Calculated properties

crystal & space group & case & method & theoretical direct band gap [eV] & measured \\
\hline
LiAlO2 & P41212 & (001) surface, 7.8 Å film & GLLB-SC & 7.862 & - \\
Bi2Sb2SeTe5 & No. 6 & atomically thin sheet, N = 2 layers & HSE06@PBE & 0.744 & - \\
LiInS2 & - & (11-20) film, about 8 Å thick (on the ordered crystal's own axes) & PBE+D4 & 2.425 & - \\
orthorhombic V2O5 & No. 59 & atomically thin sheet, layer count 1 & HSE & 3.906 & bulk V2O5 (Pmmn): smallest direct gap 2.3 eV (powder, diffuse reflectance) \\
NaLiNb2Br12 & No. 7 & atomically thin sheet, N = 2 layers & GGA-PBE & 1.386 & - \\
SiO2 & - & (110)-cut slab, slab thickness of about 11 Å & HSE & 5.494 & - \\
PbSnO2 & No. 74 & atomically thin sheet, N = 2 layers & rev-vdW-DF2 & 1.504 & - \\
(11-20)-oriented SrPbF4 surface & No. 166 & slab thickness = 4.1 Å & HSE06@PBE & 6.571 & - \\
(11-20)-oriented BaS surface & No. 194 & slab thickness = 6.6 Å & HSE06@PBE & 2.583 & bulk BaS (NaCl type, Fm-3m): smallest direct gap 3.94 eV (single crystal, 2 K, direct gap at X point) \\
zinc-blende SiGe & F-43m & (110) surface, 6.0 Å film, hydrogen-capped & PBE0@PBE & 2.922 & - \\
(110)-oriented zinc blende ZnSe surface & No. 216 & slab thickness = 12.2 Å & HSE & 2.712 & bulk ZnSe (zincblende, F-43m): band gap 2.7 eV (298 K) \\
3C-SiC & F-43m & (110) surface, 7.8 Å film, hydrogen-capped & PBE0@PBE & 3.793 & bulk SiC (3C, F-43m): smallest direct gap 5.8 eV (X5v-X1c critical point transition, assigned with band calculation, reflectivity) \\
(010)-oriented Ta2O5 surface & No. 59 & slab thickness = 19.5 Å & PBE0@PBE & 4.542 & bulk Ta2O5 (Amm2): band gap 4.0 eV (powder, diffuse reflectance) \\
CsNaCl2 & No. 166 & - & HSE06@PBE & 5.849 & - \\
RbBSe3 & No. 14 & - & r²SCAN & 1.999 & - \\
TaNbO5 & Pmn21 & (100) surface, 5.8 Å film & GGA-PBEsol & 2.545 & - \\
2H-SnS2 & - & atomically thin sheet, N = 2 layers & HSE06@PBE & 2.556 & bulk SnS2 (CdI2 type (C6), P-3m1): smallest direct gap 2.88 eV (direct transition, optical absorption) \\
Pb3Sn2SSe4 & No. 160 & - & HSE & 0.402 & - \\
1T-PtSe2 & P-3m1 & sheet, 1 layer & optB88-vdW & 1.512 & - \\
(110)-oriented zinc blende GaP surface & - & slab thickness = 9.6 Å & HSE & 2.341 & bulk GaP (zincblende, F-43m): smallest direct gap 2.8 eV (Γ15v to Γ1c) \\
Mg2HgZn2Te5 & No. 160 & - & GGA-PBE & 0.505 & - \\
Al5P3As2 & No. 44 & - & HSEsol & 2.125 & - \\
SnGeS2Se2 & No. 12 & atomically thin sheet, N = 2 layers & HSE06@PBE & 0.984 & - \\
La2GeBr2 & No. 166 & - & BLYP+D3 & 0.515 & - \\
ZrPtS2Se2 & No. 6 & atomically thin sheet, N = 2 layers & rev-vdW-DF2 & 0.792 & - \\
(0001)-oriented hexagonal Na3Sb surface & - & slab thickness = 4.8 Å & HSE06@PBE & 1.098 & Na3Sb (hexagonal, Na3As type, P63/mmc): band gap 1.1 eV (n-type) \\
(001)-oriented rock salt LiCl surface & - & slab thickness = 10.2 Å & LDA & 5.941 & bulk LiCl (NaCl structure, Fm-3m): band gap 9.4 eV \\
CaFCl & No. 194 & - & GGA-PBEsol & 5.453 & - \\
K2Be2AsP & P-6m2 & - & HSE06@PBE & 1.819 & - \\
Pb2ZrTiO6 & Amm2 & (010) surface, 4.0 Å film & GGA-PBE & 1.577 & - \\
hexagonal GaN & - & - & r²SCAN+D3(BJ) & 2.115 & band gap 3.39 eV (300 K) \\
CuGaBr4 & No. 10 & atomically thin sheet, N = 2 layers & HSE & 1.712 & - \\